Simulation summary

compound  space group  experiment  theory  result
SnCu4Mn  Cm  SnCu4Mn (F-43m): ordered moment = 4.7 μB (for Mn, at 22 K, by neutron diffraction)  DFT-HSE06  largest atomic spin magnetic moment 4.486 μ_B
Pd2Co2Ni2SiGe2  Pm  -  SOGGA  density of states N(E) averaged over approximately EF ± 0.4 eV 0.806 states/eV per atom; electron spin polarization in an energy window around EF -21.39 %; largest atomic spin magnetic moment 0.603 μ_B; alloy formation enthalpy from the Amm2 parent compounds Pd2Co2Ni2Ge3 and Pd2Co2Ni2Si3 5.105 meV per atom